When BaMoV2O8 (space group P-3m1) is calculated with TASK, the highest spin moment of any atom is 1.498 Bohr magnetons. We ran DFT (PBEsol) on CrMnSb₂O₈ (space group Cmmm) and found that its total magnetic moment per atom is 0.56 μ_B/atom. When Ga2AlNP2 (space group P3m1) is calculated with BEEF-vdW, the mean atomic volume is 17.8 Å³ per atom. We ran r2SCAN+SOC on Nb6Pd3Au (space group Amm2) and found that its mean atomic volume is 17.0 Å³ per atom. We ran PBEsol+SOC on CaMgNi₄ (space group F4̄3m) and found that its computed Eg is 0.00 eV. We ran SevenNet-l3i5+D3(BJ) (machine-learned potential) on CO2 (space group P42/mnm) (at 2 GPa) and found that its mean atomic volume is 12.5 Å³ per atom. Experimentally, CO2 (Pa-3) at ambient pressure has a volume of 14.82 Å³/atom (150 K, diffraction). We ran HSE06+D3(BJ) on C6H8N2O2 (space group P21/c) (at 2 GPa) and found that its computed Eg is 3.09 eV. When RePd₇Pt (space group Imm2) is calculated with DFT (PBEsol), the electronic density of states near the Fermi level (within about 0.2 eV) is 1.058 states/eV per atom.